{"formula": "CoTiGe", "sg": "P-62m", "case": "+1.6% uniaxial strain along [0001]", "xc": "PBEsol", "lattice parameter a [angstrom]": 6.054, "cell length c [angstrom]": 3.780, "ρ [g/cm3]": 7.451, "average nearest-neighbour interatomic distance [angstrom]": 2.438, "d_min(Co–first shell) [angstrom]": 2.350, "maximum distance from Co to its first-shell neighbors [angstrom]": 2.969, "measured": "unstrained CoTiGe (Fe2P type, P-62m): a = 6.222, c = 3.728 Å"}
{"formula": "SnHf2S5Se", "sg": "P3m1", "case": "+1.5% biaxial strain in the (0001) plane", "xc": "HSE06+D3", "lattice parameter a [angstrom]": 3.702, "cell length c [angstrom]": 18.16, "ρ [g/cm3]": 5.511, "average nearest-neighbour interatomic distance [angstrom]": 2.568, "d_min(Se–first shell) [angstrom]": 2.665, "maximum distance from Se to its first-shell neighbors [angstrom]": 2.665}
{"formula": "ferroelectric orthorhombic HfO2", "case": "-0.75% uniaxial strain along [001]", "xc": "HSE06", "lattice parameter a [angstrom]": 5.252, "b [angstrom]": 5.043, "cell length c [angstrom]": 5.024, "ρ [g/cm3]": 10.51, "average nearest-neighbour interatomic distance [angstrom]": 2.061, "d_min(O–first shell) [angstrom]": 2.034, "measured": "unstrained HfO2 (tetragonal, P42/nmc): density 10.01 g/cm³ (high-temperature phase)"}
{"formula": "LiSbS", "sg": "P21/m", "xc": "rev-vdW-DF2", "lattice parameter a [angstrom]": 4.458, "b [angstrom]": 4.396, "cell length c [angstrom]": 7.087, "ρ [g/cm3]": 3.844, "average nearest-neighbour interatomic distance [angstrom]": 2.455, "β (conventional cell) [degrees]": 90.36}
{"formula": "ZrSe3", "sg": "P21/m", "case": "-0.8% uniaxial strain along [001]", "xc": "HSE06+D3", "lattice parameter a [angstrom]": 5.402, "b [angstrom]": 3.749, "cell length c [angstrom]": 9.565, "ρ [g/cm3]": 5.668, "average nearest-neighbour interatomic distance [angstrom]": 2.528, "d_min(Zr–first shell) [angstrom]": 2.723, "measured": "ZrSe3 (P21/m): a = 5.415, b = 3.753, c = 9.473 Å (295 K, powder X-ray diffraction, on the paper's own axes)"}
{"formula": "InPt2Ti2Sb", "sg": "I-42d", "xc": "HSE06", "lattice parameter a [angstrom]": 6.159, "cell length c [angstrom]": 12.37, "ρ [g/cm3]": 10.23, "average nearest-neighbour interatomic distance [angstrom]": 2.659, "d_min(Ti–first shell) [angstrom]": 2.663, "maximum distance from Ti to its first-shell neighbors [angstrom]": 3.155}
{"formula": "YCa3NP2", "sg": "Immm", "xc": "PBEsol", "lattice parameter a [angstrom]": 4.520, "b [angstrom]": 4.564, "cell length c [angstrom]": 14.70, "ρ [g/cm3]": 3.121, "average nearest-neighbour interatomic distance [angstrom]": 2.511}
{"formula": "Zn4Cd2Mg6Te3S9", "sg": "Pm", "xc": "PBEsol", "lattice parameter a [angstrom]": 7.025, "b [angstrom]": 4.078, "cell length c [angstrom]": 20.25, "ρ [g/cm3]": 3.755, "average nearest-neighbour interatomic distance [angstrom]": 2.449, "β (conventional cell) [degrees]": 96.33}
{"formula": "Cu4Y2As5", "sg": "I4/mmm", "case": "+1.6% uniaxial strain along [110]", "xc": "r2SCAN", "lattice parameter a [angstrom]": 3.956, "cell length c [angstrom]": 25.11, "ρ [g/cm3]": 6.817, "average nearest-neighbour interatomic distance [angstrom]": 2.601, "d_min(As–first shell) [angstrom]": 2.436, "maximum distance from As to its first-shell neighbors [angstrom]": 3.033}
{"formula": "S", "sg": "C2/m", "case": "at 4 GPa", "xc": "r²SCAN+D3(BJ)", "lattice parameter a [angstrom]": 10.06, "b [angstrom]": 6.997, "cell length c [angstrom]": 4.993, "ρ [g/cm3]": 2.647, "average nearest-neighbour interatomic distance [angstrom]": 1.866, "d_min(S–first shell) [angstrom]": 1.864, "measured": "S (S8 molecular solid, Fddd) at ambient pressure: density 2.07 g/cm³ (298 K)"}
{"formula": "C2H8N2", "sg": "P21/c", "case": "at 2 GPa", "xc": "HSE06+D3", "lattice parameter a [angstrom]": 4.785, "b [angstrom]": 4.895, "cell length c [angstrom]": 6.826, "ρ [g/cm3]": 1.323, "average nearest-neighbour interatomic distance [angstrom]": 1.055, "d_min(C–first shell) [angstrom]": 1.092, "measured": "C2H8N2 (P21/c): a = 5.102, b = 7.197, c = 5.535 Å (274 K, X-ray diffraction, on the paper's own axes)"}
{"formula": "BiAu2Sr2", "sg": "Cmmm", "xc": "r2SCAN", "lattice parameter a [angstrom]": 4.743, "b [angstrom]": 15.46, "cell length c [angstrom]": 3.885, "ρ [g/cm3]": 9.072, "average nearest-neighbour interatomic distance [angstrom]": 3.051, "minimum distance from Au to any other atom [angstrom]": 2.797}
{"formula": "Mn2LaSi2N", "sg": "Cmmm", "xc": "PBEsol", "lattice parameter a [angstrom]": 5.583, "b [angstrom]": 5.590, "cell length c [angstrom]": 5.326, "ρ [g/cm3]": 6.372, "average nearest-neighbour interatomic distance [angstrom]": 2.240, "d_min(N–first shell) [angstrom]": 1.975}
{"formula": "Ni4PtFe2", "sg": "Imm2", "xc": "PBEsol", "lattice parameter a [angstrom]": 2.558, "b [angstrom]": 3.531, "cell length c [angstrom]": 17.70, "ρ [g/cm3]": 11.25, "average nearest-neighbour interatomic distance [angstrom]": 2.443}
{"formula": "L12 PtNi3", "sg": "Pm-3m", "case": "no spin", "xc": "PBEsol", "lattice parameter a [angstrom]": 3.588, "ρ [g/cm3]": 13.34, "average nearest-neighbour interatomic distance [angstrom]": 2.537, "measured": "PtNi3 (cP4, Pm-3m): a = 3.67 Å"}
{"formula": "GaAg2Ca3", "sg": "P4/mmm", "xc": "r2SCAN", "lattice parameter a [angstrom]": 3.616, "cell length c [angstrom]": 11.37, "ρ [g/cm3]": 4.534, "average nearest-neighbour interatomic distance [angstrom]": 3.178, "d_min(Ag–first shell) [angstrom]": 3.185, "maximum distance from Ag to its first-shell neighbors [angstrom]": 3.191}